PbSiC2 in R3m, In_Pb defect, under -1% of biaxial strain in the (0001) plane (on the ordered crystal's own axes), 1 in 7
functional: PW91
calculated maximum gap around the Fermi energy: 0.551 eV
calculated occupied-unoccupied gap: 0.000 eV

Ta2NbC3 in C2/m
functional: PBEsol
average volume per atom: 11.0 Å³ per atom

FeCoNi2B4 in Pm, neutral Ni_B defect (site 3 of 4), 32-atom cell
functional: LDA
maximum host-atom displacement Δr_max: 0.197 Å

MgTiN2 in Pnma
functional: r2SCAN
cell parameter a: 6.076 Å
unit cell dimension b: 4.256 Å
c-axis lattice parameter: 7.079 Å

SnGe3 in P63mc, neutral Sn vacancy, 32-atom cell
functional: revTPSS
calculated occupied-unoccupied gap: 0.000 eV

CdCl2 in R-3m, ultrathin sheet, 4 layers
functional: LDA
ionization energy: 8.10 eV

HfO2, neutral V_Hf defect in a sheet, 36-atom cell
functional: PBE
total spin magnetic moment of the cell: 4 μ_B
largest on-site spin moment: 0.276 μ_B

InAlN2 in R3m, (11-20) surface plane, 6.6 Å film
functional: HSE06@PBE
ionization energy: 6.09 eV

Cd2SeTe in P3m1, (11-20) surface, 6.7 Å film
functional: PBE0@PBE
E_vac − E_CBM: 3.39 eV

cuprite Cu2O, (111) surface plane, 4.9 Å film
functional: PBEsol
ionization energy: 5.25 eV
measured: ionisation energy 5.78 eV ((111) face, 90 K, 6 eV laser photoemission)

Li2GeSe2S in Cc
functional: PBEsol
CBM effective mass: 0.39 m_e

BaSr2Ti2SnO9 in P3m1
functional: PBEsol
average volume per atom: 12.8 Å³ per atom